First-principles data

[HSE06] TlOsO3 (R-3): calculated lowest direct band-gap energy E_dir = 0.351 eV
[N12-SX] SrBaSi(1 1 0) slab (F-43m), film thickness 13.6 Å: calculated lowest direct band-gap energy E_dir = 0.524 eV
[HSE06] ZrBaN2, thin film exposing the (100) face, thickness ≈ 10 Å, Ca substituted for the outermost Ba: calculated lowest direct band-gap energy E_dir = 2.139 eV
[HSE06+D3] YTeBr (Pmmn), free-standing 2D crystal, 1-layer: calculated lowest direct band-gap energy E_dir = 2.334 eV
[HSE06] AlGa4N2P3, thin film exposing the (11-20) face, slab thickness of about 7 Å, surface indexed in the ordered cell: calculated lowest direct band-gap energy E_dir = 2.002 eV
[rVV10] antimony trisulfide (P-1): calculated lowest direct band-gap energy E_dir = 1.902 eV; vs experimental value: Sb2S3 (Pnma): smallest direct gap 1.72 eV (single crystal, optical absorption)
[HSE06] CaCsSbBr6 (P312): calculated lowest direct band-gap energy E_dir = 3.885 eV
[HSE06] Cu5CsSe3(1 0 0) slab (Pmma), film thickness 5.0 Å: calculated lowest direct band-gap energy E_dir = 1.369 eV; vs experimental value: bulk Cu5CsSe3 (Pmma): band gap 1.4 eV (optical absorption)
[PBEsol+D3] CaBi2S4 (R-3m), sheet, 2 layers: calculated lowest direct band-gap energy E_dir = 1.266 eV
[HISS] K2HgTe2 (C2/m), (010) surface, 10.6 Å film: calculated lowest direct band-gap energy E_dir = 2.813 eV
[PBEsol+D3(BJ)] PbBa2F6(0 0 1) slab (Immm), film thickness 6.4 Å: calculated lowest direct band-gap energy E_dir = 4.761 eV
[HISS] BaAlSnH (P3m1): calculated lowest direct band-gap energy E_dir = 1.765 eV
[EV93] CdPb3SeTe3 (Amm2): calculated lowest direct band-gap energy E_dir = 1.068 eV
[HSE06] Zn3MgTe4(11-20) slab (P3m1), film thickness 8.7 Å: calculated lowest direct band-gap energy E_dir = 3.026 eV; vs experimental value: bulk Zn3MgTe4 (alloy, F-43m): band gap 2.4 eV (UV-vis-NIR transmittance)
[HSE06] Cd4HgSeTe4 (Cm), (010) surface, 9.1 Å film: calculated lowest direct band-gap energy E_dir = 1.965 eV
[HISS] SnCdRb2Te4(1 0 0) slab (I-42m), film thickness 4.4 Å: calculated lowest direct band-gap energy E_dir = 2.707 eV